Be3Si2O7 [P21] / r²SCAN / volume: 9.0 Å³/atom
orthorhombic RbAsOF<sub>2</sub> (100) [P2<sub>1</sub>2<sub>1</sub>2<sub>1</sub>, #19] / r²SCAN / ionization energy: 5.38 eV
rhombohedral CuAmO<sub>2</sub> [R-3m, #166] / r2SCAN+U / volume: 16.8 Å³/atom
rhombohedral CaCu<sub>2</sub>Al [R-3m, #166] / r²SCAN / resistivity at 300 K of a square wire 8 nm wide in r2SCAN, with any correction for spin-orbit coupling: 10.6 μΩ cm / Drude lifetime of the electrons at 300 K in r2SCAN, with any correction for spin-orbit coupling: 17.6 fs / phonon-limited resistivity at 77 K by Ziman's formula in r2SCAN, with any correction for spin-orbit coupling: 1.03 μΩ cm / plasma energy in r2SCAN, with any correction for spin-orbit coupling: 6.49 eV / rise of the phonon-limited resistivity with temperature at 300 K in r2SCAN, with any correction for spin-orbit coupling: 0.366 % per K / ratio of the highest to the lowest resistivity by direction in r2SCAN, with any correction for spin-orbit coupling: 4.84
trigonal Ca<sub>2</sub>Y<sub>3</sub>Se<sub>4</sub>I<sub>2</sub> [P-3m1, #164] / r2SCAN+rVV10 / width of the clear window above the lowest plasmon: 1.85 eV / width of the hyperbolic range of photon energy: 0.60 eV / chroma C*: 43 / lightness L*: 37 / redness a*: 43 / yellowness b*: 8
monoclinic MgCd<sub>2</sub>Te<sub>3</sub> [Cc, #9] / r²SCAN / electronic permittivity by r2SCAN: 6.44
monoclinic Cs<sub>2</sub>S<sub>2</sub>O<sub>5</sub> [P2<sub>1</sub>/m, #11] / r2SCAN+rVV10 / shear modulus: 13 GPa / Young's modulus: 33 GPa
rhombohedral CsF<sub>3</sub> [R-3m, #166] / r²SCAN / net moment: 0.00 μB/atom
triclinic Zn<sub>6</sub>Mn<sub>5</sub>Ge<sub>2</sub>SiN<sub>14</sub> [P1, #1] / r²SCAN / largest atomic moment: 3.53 μB / magnetisation: 0.00 T / size of the spin polarisation at Fermi level: 0.00 % / lead of parallel spins over the best other order: -47 meV per magnetic atom
tetragonal FeSbO<sub>4</sub> [I4<sub>1</sub>md, #109] / r2SCAN+U / computed least direct gap: 2.01 eV / computed band gap with spin-orbit coupling: 1.88 eV
rhombohedral Sc<sub>2</sub>Mg<sub>12</sub>N<sub>3</sub> [R-3m, #166] / r²SCAN / shear modulus: 39 GPa / Young's modulus: 95 GPa
Cs4Zn6Ga4SnBi12 [I-43m], temperature: 600, bands: hse06, doping: 19 / Boltzmann transport at a constant relaxation time (r2SCAN's bands fitted to HSE06's, with spin-orbit coupling) / Seebeck coefficient with 10¹⁹ electrons per cm³ at 600 K from the bands alone: -343 μV/K / conductivity mass with 10¹⁹ electrons per cm³ at 600 K: 0.70 mₑ / complexity factor with 10¹⁹ electrons per cm³ at 600 K: 2.8 / peak power factor with electrons at 600 K for 10 fs: 25.1 μW/(cm K²) / peak power factor with electrons at 600 K for 10 fs along the best axis: 25.1 μW/(cm K²) / ratio of the best axis's peak power factor with electrons at 600 K to the worst axis's at that doping: 1.0
triclinic Bi<sub>6</sub>Mo<sub>2</sub>TeO<sub>18</sub> [P1, #1] / r²SCAN / density: 8.38 g/cm³ / energy above competing phases: 18 meV/atom / cohesive energy: 4.47 eV/atom
triclinic K<sub>4</sub>Te<sub>3</sub>S<sub>3</sub> [P1, #1] / r2SCAN+rVV10 / bulk modulus: 20 GPa
orthorhombic Li<sub>3</sub>MgV<sub>4</sub>Co<sub>5</sub>Ge<sub>5</sub> [Imm2, #44] / r2SCAN+rVV10 / bulk modulus: 161 GPa
monoclinic InGaS<sub>2</sub> [P2/m, #10] / HSE06 / computed band gap: 2.65 eV
tetragonal CaTiN<sub>2</sub> [I-42d, #122] / HSE06 / energy of formation: -1.42 eV/atom
orthorhombic BeSiB<sub>2</sub>O<sub>6</sub> [Fdd2, #43], temperature: 300, grain: 20 / Boltzmann equation in r2SCAN / mean lattice thermal conductivity at 300 K by the Boltzmann equation in r2SCAN: 44.87 W/(m K) / lattice thermal conductivity in its worst direction at 300 K by the Boltzmann equation in r2SCAN: 41.52 W/(m K) / ratio of the best direction's lattice thermal conductivity to the worst's at 300 K by the Boltzmann equation in r2SCAN: 1.16 / mean width of the phonons, as a share of their frequency, at 300 K by the Boltzmann equation in r2SCAN: 0.49 % / share of the lattice thermal conductivity that is tunnelling between modes at 300 K by the Boltzmann equation in r2SCAN: 1.51 % / mean lattice thermal conductivity in r2SCAN at 300 K in grains of 20 nm: 10.0 W/(m K)
hexagonal TaW<sub>3</sub>C<sub>4</sub> (40-41) [P-6m2, #187] / r²SCAN / surface energy: 3.42 J/m2
monoclinic SbAsO<sub>4</sub> [P2<sub>1</sub>/m, #11] / r2SCAN+rVV10 / bulk modulus: 38 GPa
monoclinic ZnInAl<sub>3</sub>As<sub>4</sub>Se [Cm, #8], temperature: 300 / r²SCAN / lattice thermal conductivity in its best direction at 300 K by the Boltzmann equation in r2SCAN: 15.60 W/(m K) / mean lattice thermal conductivity with one isotope of each element at 300 K by the Boltzmann equation in r2SCAN: 13.10 W/(m K) / share of the heat-carrying phonons' scattering that is by four-phonon collisions at 300 K by the Boltzmann equation in r2SCAN: 8.1 % / free path beyond which half of the heat is carried at 300 K by the Boltzmann equation in r2SCAN: 246.6 nm / lattice thermal conductivity along a at 300 K by the Boltzmann equation in r2SCAN: 11.99 W/(m K) / lattice thermal conductivity along b at 300 K by the Boltzmann equation in r2SCAN: 15.60 W/(m K)
trigonal Ga<sub>2</sub>PSe [P3m1, #156] / r2SCAN+rVV10 / energy of formation: -0.57 eV/atom
orthorhombic La<sub>2</sub>S<sub>3</sub> [Pnma, #62] / r2SCAN+rVV10 / volume: 24.9 Å³/atom; vs observed: volume 25.78 Å³/atom (diffraction)
Sn8Si4TeSe5S10 [P1] / r2SCAN+rVV10 / volume: 26.2 Å³/atom
orthorhombic Cs<sub>2</sub>CdGeTe<sub>4</sub> [Fddd, #70] / r2SCAN+rVV10 / volume: 42.1 Å³/atom
cubic Ba<sub>2</sub>ZrTeO<sub>6</sub> [Fm-3m, #225] / r2SCAN with independent particles and HSE06's gap, at long wavelengths / long-wave birefringence by independent particles: 0.000 / long-wave refractive index by independent particles: 2.27
hexagonal CaNiCo<sub>2</sub>O<sub>6</sub> [P6<sub>3</sub>/m, #176] / HSE06 / computed band gap: 2.88 eV
Pb9Mn3O16 [P-4n2] / r2SCAN+U / bulk modulus: 64 GPa
HfZrCu [P4/nmm], (213) surface / r²SCAN / work function: 3.69 eV
rock-salt VH [Fm-3m] / r²SCAN / net moment: 0.00 μB/atom
CdAl2SiN4 [Pmn21], temperature: 300, mass of: Al, mass: 69.7 / Boltzmann equation in r2SCAN+rVV10, with Al's mass set to 69.7 / share of the lattice thermal conductivity that is tunnelling between modes at 300 K by the Boltzmann equation in r2SCAN, with one element's mass changed: 0.25 % / share of the heat-carrying phonons' scattering that is by four-phonon collisions at 300 K by the Boltzmann equation in r2SCAN, with one element's mass changed: 2.8 % / free path beyond which half of the heat is carried at 300 K by the Boltzmann equation in r2SCAN, with one element's mass changed: 652.8 nm / lattice thermal conductivity along a at 300 K by the Boltzmann equation in r2SCAN, with one element's mass changed: 51.44 W/(m K) / lattice thermal conductivity along b at 300 K by the Boltzmann equation in r2SCAN, with one element's mass changed: 41.59 W/(m K) / lattice thermal conductivity along c at 300 K by the Boltzmann equation in r2SCAN, with one element's mass changed: 50.55 W/(m K)
tetragonal MnRhO<sub>4</sub> [I4<sub>1</sub>md, #109] / r2SCAN+U / largest atomic moment: 2.63 μB / magnetisation: 0.39 T / size of the spin polarisation at Fermi level: 100 % / lead of parallel spins over the best other order: 15.4 meV per magnetic atom